formula; space group; functional; remark; result; measured
C18H10O3NSF5; P2_1; G0W0 with the Bethe-Salpeter equation (from r2SCAN); -; "theoretical optical bandgap at the G0W0/BSE level 4.42 eV; energy of the lowest-lying direct excitonic state at the G₀W₀+BSE level 4.47 eV; theoretical electron–hole binding energy counted in the optical gap E_opt 1.36 eV; binding energy Eb of the lowest singlet exciton (G₀W₀ bands) 1.36 eV"; -
elpasolite Rb2NaYF6; Fm-3m; G0W0 with the Bethe-Salpeter equation (from r2SCAN); -; "theoretical optical bandgap at the G0W0/BSE level 9.67 eV; energy of the lowest-lying direct excitonic state at the G₀W₀+BSE level 9.67 eV; theoretical electron–hole binding energy counted in the optical gap E_opt 1.49 eV"; -
SrCaGe; Pnma; G0W0 with the Wannier-Mott model (from r2SCAN); with the binding by the Wannier-Mott model; "theoretical optical bandgap at the G0W0/BSE level 1.01 eV; energy of the lowest-lying direct excitonic state at the G₀W₀+BSE level 1.03 eV"; -
MgHfO3 (magnesium hafnate); R3c; G0W0 with the Bethe-Salpeter equation (from r2SCAN); -; "theoretical optical bandgap at the G0W0/BSE level 7.00 eV; energy of the lowest-lying direct excitonic state at the G₀W₀+BSE level 7.02 eV; theoretical electron–hole binding energy counted in the optical gap E_opt 0.66 eV"; -
La3SiO2N3; Fmm2; G0W0 with the Wannier-Mott model (from r2SCAN); estimated for the indirect exciton, with the direct one at 2.81 eV, and with the binding by the Wannier-Mott model; theoretical optical bandgap at the G0W0/BSE level 2.64 eV; -
monoclinic magnesium tungsten oxide; -; G0W0 with the Bethe-Salpeter equation (from r2SCAN); -; "theoretical optical bandgap at the G0W0/BSE level 4.30 eV; energy of the lowest-lying direct excitonic state at the G₀W₀+BSE level 4.34 eV; theoretical electron–hole binding energy counted in the optical gap E_opt 1.08 eV"; band gap 4.06 eV (wolframite, monoclinic)
cubic boron phosphide; -; G0W0 with the Wannier-Mott model (from r2SCAN); estimated for the indirect exciton, with the direct one at 4.49 eV, and with the binding by the Wannier-Mott model; theoretical optical bandgap at the G0W0/BSE level 2.11 eV; band gap 2.0 eV (adamantine, 300 K)
Ca6N3I2F; P-3m1; G0W0 with the Bethe-Salpeter equation (from r2SCAN); -; "theoretical optical bandgap at the G0W0/BSE level 3.25 eV; energy of the lowest-lying direct excitonic state at the G₀W₀+BSE level 3.27 eV; binding energy Eb of the lowest singlet exciton (G₀W₀ bands) 0.236 eV"; -